Computed values

| crystal | symmetry | case | functional | remark | result | observed |
|---|---|---|---|---|---|---|
| NaO | Immm | -3.6% biaxial strain in the (010) plane, other dimensions held | PBE | - | mean distance to the nearest neighbour 1.923 Å; shortest distance from O to its first shell of neighbours 1.534 Å; longest distance from O to its first shell of neighbours 1.534 Å | - |
| MoVSSe3 | P3m1 | - | PBE+D3(BJ) | - | formation energy -0.76 eV/atom | - |
| Pb2ZrTiO6 | Amm2 | - | AM05 | doubtful | mean electron effective mass 0.98 m_e | - |
| NiPtSi | I-4m2 | on the lattice of PtPdSi | LDA | - | density of states within about 0.2 eV of the Fermi level 0.560 states/eV per atom; mean Fermi velocity 5.486 10⁵ m/s; largest spin moment on one atom 0.000 μB | - |
| GeSe2 | Ibam | - | rev-vdW-DF2 | - | computed band gap 0.51 eV | GeSe2 (amorphous): optical gap 2.18 eV (298 K, Tauc gap) |
| AlGaP2 | R3m | - | PET-OMat-S+D3(BJ) (machine-learned potential) | - | volume 20.2 Å³/atom | - |
| Mn2OTe | P3m1 | - | RPBE | - | volume 20.4 Å³/atom | - |
| WTiO4 | Cmmm | -1.5% biaxial strain in the (100) plane | SevenNet-0 (machine-learned potential) | doubtful: it relaxed to a cell whose proportions differ from the given one's by over 8% | volume 11.3 Å³/atom | - |
| face-centered cubic Cu | - | +3% biaxial strain in the (110) plane | PBE | - | density 8.481 g/cm³; mean distance to the nearest neighbour 2.515 Å; shortest distance from Cu to its first shell of neighbours 2.515 Å; longest distance from Cu to its first shell of neighbours 2.645 Å | unstrained Cu (fcc, Fm-3m): density 8.9 g/cm³ |
| Mo2S2SeTe | P3m1 | - | PBE | doubtful: it includes the strain energy of another functional's geometry | formation energy -0.62 eV/atom | - |
| MnIrO4 | Cmmm | - | RPBE | not the ground state | volume 10.5 Å³/atom | - |
| L12 PdAu3 | Pm-3m | - | SevenNet-l3i5 (machine-learned potential) | - | formation energy -0.09 eV/atom | PdAu3 (alloy, Fm-3m): formation enthalpy -0.082 eV/atom (298 K, direct reaction calorimetry) |
| NbScSi4 | I4/mmm | - | PBE | - | density of states within about 0.2 eV of the Fermi level 0.568 states/eV per atom | - |
| 1T-HfSe2 | - | +0.8% biaxial strain in the (0001) plane | GW (G₀W₀@PBE) | - | computed smallest direct gap 2.180 eV | unstrained HfSe2 (1T, P-3m1): smallest direct gap 2.02 eV (reflectivity) |
| AlGa5P2As4 | R3 | at 6 GPa | HSE06@PBE | - | computed smallest direct gap 1.905 eV | - |
| Ge4SnC3 | P3m1 | - | PET-OMat-S (machine-learned potential) | - | bulk modulus 91 GPa | - |
| Nb3Mn3YGe6 | P6mm | +1.6% biaxial strain in the (0001) plane | PBEsol | - | net magnetic moment 0.46 μB/atom | - |
| 1T-TiSe2 | - | at 1 GPa | LDA | - | density of states within about 0.2 eV of the Fermi level 0.320 states/eV per atom; mean Fermi velocity 4.648 10⁵ m/s | - |
| BiSbTe3 | Cm | at 3 GPa | PBE+D3(BJ) | - | lattice constant a 15.09 Å; lattice constant b 4.202 Å; lattice constant c 9.310 Å; density 8.041 g/cm³; mean distance to the nearest neighbour 2.937 Å; shortest distance from Sb to its first shell of neighbours 2.873 Å | - |
| Co3LuB2 | P6/mmm | on the lattice of LuOs3B2 | PW91 | - | net magnetic moment 0.09 μB/atom | - |
| beta-GaSe | P6_3/mmc | - | PET-MAD-S 1.6+D3(BJ) (machine-learned potential) | - | volume 24.4 Å³/atom | volume 24.13 Å³/atom (diffraction) |
| Al3SbAs2 | P3m1 | +4.5% shear strain between [11-20] and [1-100] | r²SCAN | - | energy relative to the unstrained cell 6.833 meV/atom; shear stress 1.946 GPa | - |
| ZrSe2 | - | freestanding sheet | PBE | - | formation energy -1.40 eV/atom | - |
| Zn5Ag5Sr2 | P6mm | +1.5% biaxial strain in the (0001) plane | PET-OMat-S (machine-learned potential) | - | volume 21.2 Å³/atom | - |